First-principles data

Calculations on the (001) surface of diamond cubic Si in Fd-3m (21.7 Å film, hydrogen-capped) with DFT-PBEsol yield an electron affinity χ of 4.08 eV. With hybrid DFT (HSE06), we obtain for α-HgI2 in P42/nmc a computed direct band gap of 1.969 eV. As measured, it has a band gap of 2.13 eV. Calculations on a Zn_Ga center (site 1 of 4) in indium gallium phosphide (InGa2P3) in Cm (25% Zn doping) with PBE+D4 yield a computed max. energy gap near EF of 0.983 eV and a computed HOMO-LUMO energy gap ΔEHL of 0.000 eV. Calculations on a neutral Zn-on-Mg antisite in Mg2HgZnO4 in P4/mmm (32-atom cell) with DFT (r2SCAN) yield a D(E) averaged from about 0.4 eV below to about 0.4 eV above EF of 0.073 states/eV per atom. With PET-OMat-S (machine-learned potential), we obtain for a Cl_S center in a sheet of GeSSe (1-in-12 replacement) a ΔE_sub of -1.17 eV. With r2SCAN+SOC, we obtain for a (010) slab of hafnium titanium germanide (HfTiGe2) in P21/m (t_film = 11.4 Å) a DOS at the Fermi level of 0.456 states/eV per atom. With RPBE, we obtain for a (001) slab of stishovite (SiO2) in P42/mnm (t_film = 5.4 Å) (remark: doubtful: it includes the strain energy of another functional's geometry) a γ_surf of 0.65 J/m^2. As measured, SiO2 (phase not stated) has a mean surface energy of 0.2577 J/m² (powder, filler surface in air, sum of dispersion and polar components, gravimetric wetting measurement). With EAM (force field), we obtain for a (110) slab of L10 NiCu (t_film = 10.5 Å) a γ_surf of 1.68 J/m^2. Calculations on a Sb_Mg center in magnesium indium hafnium oxide (MgIn2HfO6) in P-3m1 (1-in-4 replacement) with r2SCAN+SOC (remark: doubtful: it includes the strain energy of another functional's geometry) yield a ΔE_sub of 3.98 eV. With HSE06@PBE, we obtain for the (111) surface of fluorite-type SrCl2 in Fm-3m (4.0 Å film) a computed energy band gap of 6.37 eV. Experiment gives bulk SrCl2 (Fm-3m) a band gap of 7.5 eV. Calculations on a neutral Co_Ag center in intermetallic CoAgAl2 in P4/mmm (32-atom supercell, elemental reference states) with DFT-PBEsol yield a formation energy E_f of -0.08 eV. Calculations on intermetallic Fe3Co in Cmmm with PET-OMat-S (machine-learned potential) yield an atomic volume of 11.5 Å^3/atom. Calculations on KRbY2Cd2As4 in Cm with AM05 (remark: doubtful: it includes the strain energy of another functional's geometry) yield an E_f of -0.73 eV atom⁻¹. With SevenNet-0 (machine-learned potential), we obtain for cesium rubidium hydride (CsRbH2) in P4/mmm an atomic volume of 30.4 Å^3/atom. With LAK, we obtain for CuAu-I-type Ga2SbAs (remark: doubtful: it includes the strain energy of another functional's geometry) a mixing energy relative to GaAs and GaSb in the F-43m structure of 37.90 meV per atom. Calculations on a neutral V_Ti center (site 1 of 2) in lead titanium oxide (PbTi3O8) in Cmmm (24-atom supercell, elemental reference states) with DFT-PBEsol yield a formation energy E_f of 15.06 eV. With DFT-PBE, we obtain for the (10-11) surface of Ni6MoSi6 in P6/mmm (3.7 Å film) an E_vac − EF of 4.71 eV. Calculations on a neutral B_i center in anti-Th3P4-type La4Sb3 (periodic cell with 28 atoms) with DFT-PBEsol yield a maximum atomic displacement in the host lattice of 0.276 Å. Calculations on a (100) slab of titanium chromium silicide (TiCrSi2) in Imm2 (t_film = 5.9 Å) with DFT-PBEsol (remark: doubtful) yield a D(E) averaged from about 0.2 eV below to about 0.2 eV above EF of 0.806 states/eV per atom. With DFT (r2SCAN), we obtain for a (11-20) slab of Sr2H3I in P-3m1 (t_film = 10.6 Å) (remark: doubtful: it includes the strain energy of another functional's geometry) a γ_surf of 0.46 J/m^2. With r2SCAN+D3(BJ), we obtain for a neutral V_Se center in gray Se (27-atom supercell, elemental reference states) a formation energy E_f of 1.43 eV. Calculations on a (0001) slab of β-Si3N4 in P63/m (t_film = 5.8 Å) with DFT-PBEsol yield a γ_surf of 2.79 J/m^2. In the lab, Si3N4 (phase not stated) shows a mean surface energy of 1.8 J/m² (clean powder surface). With DFT-PBE, we obtain for a neutral V_Ni center (site 2 of 3) in cobalt platinum nickel silicide (Co2PtNi3Si6) in Pm (24-atom supercell, elemental reference states) a formation energy E_f of 1.75 eV. With DFT-PBEsol, we obtain for a (100) slab of iron cobalt boride (FeCoB2) in Pmn21 (t_film = 9.0 Å) an E_vac − EF of 5.15 eV. With DFT-PBEsol, we obtain for a Ga_Al center in intermetallic RhAl3 in Pm-3m (1-in-24 replacement) an a of 3.841 Å, a doped-site bond distance d_avg, averaged over the 12 nearest neighbours of 2.723 Å and a per-atom volume change ΔV/V0 of 0.011 %. With RPBE+D3, we obtain for a neutral Cd vacancy (site 1 of 2) in Cd3ZnTe2Se2 in Cmm2 (32-atom cell, from the pure elements) (remark: doubtful: it includes the strain energy of another functional's geometry) a formation energy E_f of 2.69 eV. Calculations on a neutral V_Sb center (site 1 of 2) in B3PSb2 in P3m1 (biaxial ε∥ = +1% in (0001) ({111} in cubic indices), 54 atoms/cell) with PBEsol+D3(BJ) yield a computed max. energy gap near EF of 0.229 eV and a computed HOMO-LUMO energy gap ΔEHL of 0.015 eV. With revPBE+D3(BJ), we obtain for InGaNAs in P3m1 a D(E) averaged from about 0.2 eV below to about 0.2 eV above EF of 0.296 states/eV per atom. Calculations on a neutral Mo vacancy in MoB4 in Immm (40-atom cell) with DFT-PBEsol yield a D(E) averaged from about 0.4 eV below to about 0.4 eV above EF of 0.169 states/eV per atom. Calculations on a sheet of GeBi2S2Te2 in R3m (2 layers) with rVV10 (remark: doubtful) yield a VBM depth below vacuum of 5.17 eV. With DFT-PBEsol, we obtain for In2PSb in P3m1 a B0 of 51 GPa. With DFT (r2SCAN), we obtain for intermetallic CaBi2 in Cmcm (remark: doubtful) a D(E) averaged from about 0.2 eV below to about 0.2 eV above EF of 0.370 states/eV per atom.